DFT (PBEsol) gives Mg3MnZn2O6 [P3m1] (P3m1 order with 25% unlike pairs) (remark: not the ground state) a DOS near EF (about ±0.4 eV) of 0.045 states/eV per atom, a spin polarisation in the vicinity of the Fermi level of 61.92 % and a maximum spin magnetic moment on a single atom of 3.813 μ_B.
DFT (PBE) predicts that Sr₂HfTiO₆ [Amm2] (-2.4% biaxial strain in the (001) plane) (remark: doubtful) has a CBM effective mass of 2.25 m_0.
PET-OMat-S (machine-learned potential) gives B1 lanthanum antimonide a volume per atom of 35.1 Å³/atom. When it is measured, the volume is 33.93 Å³/atom (diffraction).
DFT (PBEsol) predicts that AgCuCoSn [F4̄3m] (at 10 GPa) (remark: doubtful) has a magnetic moment of 0.00 Bohr magnetons per atom.
rev-vdW-DF2 predicts that nickel hexafluorosilicate [P4/mmm] has a DOS near EF (about ±0.2 eV) of 0.322 states/eV per atom, a spin polarisation in the vicinity of the Fermi level of -69.43 % and a maximum spin magnetic moment on a single atom of 1.063 μ_B.
HSE06@PBE predicts that orthorhombic tridymite (silica) [C222₁] (+1% biaxial strain in the (001) plane) has a computed Eg^dir of 7.380 eV. Experimentally, unstrained SiO2 (P42/mnm) has an optical gap of 8.75 eV (single crystal, 290 K, optical absorption threshold).
SevenNet-0 (machine-learned potential) gives TiMoCN [R3m] an elastic modulus C44 of 69.83 GPa, a Poisson's ratio (Voigt–Reuss–Hill average) of 0.396, an isotropic aggregate VP of 6.925 km/s, an aggregate shear-wave velocity VS of 2.878 km/s and a Debye characteristic temperature from elastic data of 449.8 K.
DFT (PBE) gives Ca₂ZrTiO₆ [I4/m] a theoretical density of 4.208 g/cm3, a mean nearest-neighbor separation of 2.080 Å, a cell length a of 5.557 Å, a cell length c of 8.057 Å and a mean Ca-site bond distance (CN = 12) of 2.820 Å.
MACE-MPA-0 (machine-learned potential) gives AuAg₉InBi [Pm] a formation energy of -0.01 eV/atom.
DFT (r2SCAN) gives YBiV₂O₈ [I4̄m2] a computed k-mesh bandgap (can be wider than the actual bandgap, values under 0.1 eV given as 0) of 2.96 eV.
DFT (PBE) gives ordered Mg₀.₅Zn₀.₅Se [P3m1] (+0.5% uniaxial strain along [1-100]) a softest optical mode frequency at q = 0 (negative if unstable) of 52.61 cm⁻¹, a mean high-frequency relative permittivity of 5.872 and a mean long-wavelength refractive index of 2.423.
PBE+D3(BJ) predicts that CdZnSSe [P3m1] (-1.2% biaxial strain in the (0001) plane) has a computed Eg^dir of 1.191 eV. Experimentally, Cd0.5Zn0.5S0.5Se0.5 (wurtzite, P63mc) has a band gap of 2.43 eV (film, 300 K, optical transmission).
PET-OMAD-S (machine-learned potential) gives Na4AgAlSn2 [C2/m] (+2% uniaxial strain along [001], other dimensions held) an E(ε) − E(0) of 1.426 meV per atom and a stress along the uniaxial loading direction (positive for tension) of 0.836 GPa.
PBE+SOC gives ZrMoN2 [P-3m1] a DOS near EF (about ±0.2 eV) of 0.328 states/eV per atom and an average Fermi velocity of 3.435 10⁵ m/s.
MACE-MPA-0 (machine-learned potential) gives Ti3V2CN4 [R-3m] (+2.4% uniaxial strain along [11-20]) an E(ε) − E(0) of 4.580 meV per atom and a stress along the uniaxial loading direction (positive for tension) of 6.549 GPa.
PET-MAD-S 1.6 (machine-learned potential) predicts that Ba2Hf2P3F3 [P-6m2] has a bulk modulus B of 19 GPa.